Task: estimate the PET-OMat-S (machine-learned potential) result for MnFeSi2 [Fm-3m].
Answer: polycrystalline longitudinal elastic wave velocity v_l 7.322 km/s, v_t (polycrystal) 3.797 km/s and Debye temperature from elastic constants 573.9 K

Task: estimate the PET-OMat-S (machine-learned potential) result for Li3CdSc8Ni4 [I4/mmm].
Answer: elastic constant C44 37.04 GPa, VRH Poisson's ratio 0.260, polycrystalline longitudinal elastic wave velocity v_l 4.933 km/s, v_t (polycrystal) 2.811 km/s and Debye temperature from elastic constants 349.8 K

Q: What does r²SCAN+D3(BJ) give for Cd3Hg5O8 [P1] (P = 2 GPa)?
A: The calculated electronic band gap is 0.87 eV.

Task: estimate the HSE06 result for CsCaBiBr6 [P-31m].
Answer: volumetric mass density 3.712 g/cm³, average nearest-neighbor distance 2.960 Å, lattice parameter a 7.657 Å and cell length c 15.18 Å

Task: estimate the r2SCAN result for CoIn8 [P-62m] ((0001)-plane biaxial strain: +0.75%).
Answer: lattice parameter a 7.849 Å, cell length c 3.971 Å, volumetric mass density 7.660 g/cm³, average nearest-neighbor distance 2.814 Å, min. In–1NN distance 2.716 Å and longest In–neighbour distance in the first coordination sphere 3.225 Å

Task: estimate the PBEsol result for Zr2TiPd2Ni2As4 [Pm] ((001)-plane biaxial strain: -3%).
Answer: strain energy 24.65 meV per atom and average in-plane stress (tensile positive) -8.336 GPa

Q: What does HSE06 give for Ru8Si [I4/mmm] (uniaxially strained by +1.2% along [110])?
A: The D(E) averaged from about 0.2 eV below to about 0.2 eV above E_F is 0.626 states/eV per atom, the strain energy is 2.164 meV per atom and the stress along the uniaxial loading direction (positive for tension) is 4.366 GPa.

Q: What does r2SCAN give for Ba3RhC3N3 [P63/m] (P = 8 GPa)?
A: The directional harmonic mean hole mass ⟨1/m_h*⟩⁻¹ is 1.028 m_0.

Task: estimate the PBEsol+DMFT result for MgCoIrSn [F-43m] ((110)-plane biaxial strain: +3%).
Answer: largest local d moment surviving at long times in the paramagnet 0.513 μB, maximum instantaneous local moment of a d shell 1.430 μB and quasiparticle mass renormalization 1.953

Q: What does PBEsol give for TeSe [P1] (remark: doubtful: the gap is so narrow that the bands may be crossed or inverted)?
A: The calculated electronic band gap is 0.08 eV.
Experiment gives Se0.5Te0.5 (alloy, P3121) an optical gap of 0.75 eV (approximate, nominal composition, optical absorption).

Task: estimate the GW (G0W0@PBE) result for SiO2 [P6222] (-1.2% uniaxial strain along [0001]).
Answer: calculated electronic band gap 8.76 eV
In experiments on SiO2 (P3221), the optical gap is 8.5 eV (the onset of absorption, not the exciton's peak, at 80 K, by optical absorption, on a single crystal).

Q: What does PBE+U give for Na4Cr2O5 [Fddd]?
A: The E_f is -1.93 eV atom⁻¹.